[DFT-PBEsol] β-MnO2 (P4_2/mnm): calculated bandgap energy = 0.25 eV; vs measured: band gap 0.26 eV (powder)
[r2SCAN+U] TlBa2Cr2F11 (I4/mmm): maximum local moment m_max = 2.38 Bohr magnetons, magnetic polarization J = 0.00 T, energy gain of the FM state over the most stable alternative spin configuration = -12 meV per magnetic atom
[DFT (r2SCAN)] Mn5Ge3 (P63/mcm): ρ = 7.30 g/cm3, decomposition energy (negative if stable) = -32 meV/atom, cohesive energy Ec = 3.67 eV/atom, DOS at EF = 0.41 per eV per atom
[the RPA on the bulk modulus (on r2SCAN's orbitals)] TaMoN (P4/nmm): B_RPA = 337 GPa
[DFT (r2SCAN)] Sr2NiWO6 (P2_1/c): atomic volume = 12.2 Å^3/atom; vs measured: Sr2NiWO6 (I4/m): volume 12.22 Å³/atom (diffraction)
[r2SCAN+rVV10] AgIn3As2Se2 (P-4m2): shear modulus of elasticity = 18 GPa, Young modulus = 50 GPa
[DFT (r2SCAN)] Sc3NiAs2 (Pnma): atomic volume = 18.1 Å^3/atom
[r2SCAN+U] Ni7O8 (Fm-3m): bulk modulus B0 = 191 GPa
[DFT (r2SCAN)] NaCl-type ThN(100) surface: γ_surf = 1.25 J m-2
[r2SCAN+rVV10] TlSeS (C2): magnetic moment = 0.00 μ_B/atom
[r2SCAN+rVV10] Pu2C3-type La2C3, NM calculation: atomic volume = 17.0 Å^3/atom; vs measured: La2C3 (I-43d): volume 17.14 Å³/atom (diffraction)
[DFT (r2SCAN)] MgSiF6 (R-3): magnetic moment = 0.00 μ_B/atom
[DFT (r2SCAN)] zinc-blende GaSb (F-43m): bulk modulus B0 = 53 GPa; vs measured: bulk modulus 57 GPa (zincblende)
[DFT (r2SCAN)] ordered PbZr0.5Ti0.5O3 (P4mm): E_f = -2.63 eV/atom
[diffusion Monte Carlo on cohesion (with LDA's fixed nodes, against r2SCAN)] C5A3 (Ca5Al6O14): DMC correction to E_coh = -0.04 eV/atom
[r2SCAN+rVV10] (HPOCl3)(AsF6) (Pnma): calculated bandgap energy = 5.79 eV
[hybrid DFT (HSE06)] β-Sr2GeN2: calculated bandgap energy = 0.00 eV
[DFT (r2SCAN)] CoTi2S4(201) surface (C2/m): γ_surf = 0.56 J m-2
[hybrid DFT (HSE06)] TlGeS2 (Pnma): calculated bandgap energy = 2.11 eV
[hybrid DFT (HSE06)] Cs4SiS4 (P4_2/nmc): calculated bandgap energy = 3.72 eV
[DFT (r2SCAN)] MoIr7 (Fm-3m): E_f = -0.14 eV/atom
[rev-vdW-DF2] CaIn2F4 (I4/mmm): exfoliation energy normalised by in-plane area = 20.4 meV Å⁻², IP of the freestanding monolayer = 5.32 eV, isolated-layer net areal moment density m/A = 0 μB per nm², calculated difference between the minimum direct gap and the fundamental band gap of the freestanding monolayer = 0.69 eV, calculated ΔEg (free-standing 1L − bulk) = 0.73 eV
[hybrid DFT (HSE06)] RbRh5S8 (C2/m): atomic volume = 18.8 Å^3/atom
[DFT (r2SCAN)] NiB4 (R-3m): atomic volume = 7.3 Å^3/atom
[hybrid DFT (HSE06)] LiNi3AlO5 (Cm): magnetic moment = 0.00 μ_B/atom
[DFT (r2SCAN)] ordered MgSn0.5Ge0.5N2(110) surface (I-42m) (remark: may be polar): γ_surf = 2.17 J m-2
[r2SCAN+rVV10] MgBeTe2 (I-42d): atomic volume = 27.5 Å^3/atom
[PBEsol+DMFT at 600 K with a fixed double counting] TiPt6Al (Fm-3m), double counting: fixed, bands: pbesol, kelvin: 600: spectral weight on magnetic ions normalised to the total at the poorer edge of the DMFT energy gap, assigned 0 if there is no gap or a broad band sets it = 0.00 %
[DFT-PBEsol] Mn2FeAl3 (P4/mmm): atomic volume = 12.2 Å^3/atom
[hybrid DFT (HSE06)] Ag2BeSiS4 (I-4): calculated bandgap energy = 3.38 eV
[r2SCAN+U] LuV2O6 (P-1): calculated Eg (direct) = 1.27 eV
[PBE0] Ba3LaH8 (Pm-3m): ρ = 4.06 g/cm3, decomposition energy (negative if stable) = 60 meV/atom